DFT results

According to rigid-ion Morse (force field), monoclinic TiSi$_{2}$O$_{6}$ (C2) (-0.75% biaxial strain in the (001) plane) has a cell volume per atom of 14.2 Å³/atom.
According to GFN1-xTB (tight binding), monoclinic CoNi$_{3}$Si$_{4}$ (Pm) (+4.5% biaxial strain in the (010) plane) has a cell volume per atom of 13.6 Å³/atom.
According to PET-OMat-S+D3(BJ) (machine-learned potential), tetragonal Sc$_{2}$InAlN$_{4}$ (P4/mmm) has a cell volume per atom of 11.0 Å³/atom.
At the PET-OMat-S (machine-learned potential) level, tetragonal CrVO$_{4}$ (chromium(III) vanadate) (P$\bar{4}$2$_{1}$m) shows a cell volume per atom of 10.3 Å³/atom. Experiment gives CrVO4 (Cmcm) a volume of 11.38 Å³/atom (diffraction).
At the MACE-MPA-0 (machine-learned potential) level, orthorhombic ordered Hf$_{0.5}$Ti$_{0.5}$Ge (Pmma) (+2.4% biaxial strain in the (001) plane) (remark: doubtful) shows a cell volume per atom of 17.9 Å³/atom.
At the PET-MAD-S 1.6 (machine-learned potential) level, Zr4CN3 (Pm-3m) (+1.2% biaxial strain in the (001) plane) shows a cell volume per atom of 12.6 Å³/atom.
According to PBEsol, B2 YMg has a cell volume per atom of 26.5 Å³/atom. Measurements on it find a volume of 27.20 Å³/atom (diffraction).
According to PBEsol, rhombohedral ZnGeN$_{2}$ (zinc germanium dinitride) (R3m) has a cell volume per atom of 11.5 Å³/atom. In the lab, ZnGeN2 (Pna21) shows a volume of 11.40 Å³/atom (diffraction).